First-principles data

Q: What does optB88-vdW give for Ge$_2$Ga$_2$Se$_5$ (P-3m1, no. 164)?
A: The volume is 23 Å³/atom.

Task: estimate the DFT-PBE result for HfWO$_5$ (Pmn2$_1$, no. 31).
Answer: formation energy -2.6 eV/atom

Task: estimate the DFT-PBE result for BiVO$_4$ (bismuth vanadate) (Cmmm, no. 65).
Answer: lowest optical phonon at the zone centre (negative if imaginary) -425.4 cm⁻¹

Task: estimate the DFT-PBEsol result for ZrWC2 (P-6m2) (-1.2% uniaxial strain along [1-100]).
Answer: calculated band gap 0.0 eV

Task: estimate the DFT-PBEsol result for GeSi11 (Cm).
Answer: formation energy 0.0 eV/atom

When FeCo (Pm-3m) is measured, the volume is 11.66 Å³/atom (diffraction).
Q: What does DFT-PBE give for B2 FeCo (Pm-3m, no. 221)?
A: The volume is 11 Å³/atom.

Task: estimate the DFT-PBEsol result for Zr$_3$Si$_3$N$_8$ (Pm, no. 6).
Answer: volume 14 Å³/atom

Task: estimate the DFT (LDA) result for CPb$_9$ (I-4, no. 82).
Answer: density of states within about 0.2 eV of the Fermi level 0.581 states/eV per atom

Task: estimate the PBE+D4 result for Ga2AlAs3 (P3m1) (-0.8% biaxial strain in the (10-10) plane).
Answer: energy relative to the unstrained cell 1.360 meV/atom and mean in-plane stress, positive in tension -1.200 GPa

Task: estimate the DFT-r2SCAN result for PbFe$_2$HfO$_6$ (R32, no. 155).
Answer: formation energy -2.0 eV/atom

Q: What does SevenNet-l3i5+D3(BJ) (machine-learned potential) give for BaSr$_2$P$_2$O$_8$ (R-3m, no. 166) ((0001)-plane biaxial strain: +4.5%)?
A: The volume is 14 Å³/atom.

When InSb (F-43m) is measured, the microindentation hardness is 220 kgf/mm², the longitudinal speed of sound is 3.59 km/s (293 K), the transverse speed of sound is 1.91 km/s (293 K) and the Debye temperature is 206 K (zinc blende, average value).
Task: estimate the PET-MAD-S 1.6 (machine-learned potential) result for zinc-blende indium antimonide (F-43m, no. 216).
Answer: Vickers hardness (empirical estimate) 3.229 GPa, longitudinal speed of sound in a polycrystal 3.605 km/s, transverse speed of sound in a polycrystal 1.951 km/s and elastic Debye temperature 198.2 K

Task: estimate the DFT-PBEsol result for TaWN2 (P3m1).
Answer: formation energy -0.5 eV/atom

Experiment gives Zr3Al (Pm-3m) a volume of 21.18 Å³/atom (diffraction).
Q: What does EAM (force field) give for Zr3Al (Pm-3m)?
A: The volume is 22 Å³/atom.

Task: estimate the optB88-vdW result for SnSSe (P2/m).
Answer: volume 25 Å³/atom

Q: What does DFT-PBEsol give for Cs$_3$YBr$_6$ (Fm-3m, no. 225)?
A: The formation energy is -2.0 eV/atom.